DFT results

Experiment gives undoped Cd2P3I (C2/c) a band gap of 1.74 eV (powder). With PBEsol, we obtain for the Br_I defect in monoclinic Cd2P3I (C2/c) (1 in 6) a calculated widest DOS gap near the Fermi level EF of 1.020 eV and a calculated HOMO-LUMO gap of 1.020 eV.
Calculations on an orthorhombic HfPtZn(100) slab (Cmcm) (4.3 Å film) with SG4 (remark: doubtful: it includes the strain energy of another functional's geometry) yield a specific surface energy of 2.05 J m⁻².
With r2SCAN, we obtain for the Br_Cl defect (next to 1 Cu) in tetragonal Cs2PdCuCl6 (I4/mmm) (1 in 24) a mean density of states in a window of roughly ±0.4 eV centred on EF of 0.253 states/eV per atom.
Calculations on the Pt_Fe defect in hexagonal BaFe2Al9 (P6/mmm) (1 in 4) with SG4 yield a mean density of states in a window of roughly ±0.4 eV centred on EF of 0.418 states/eV per atom.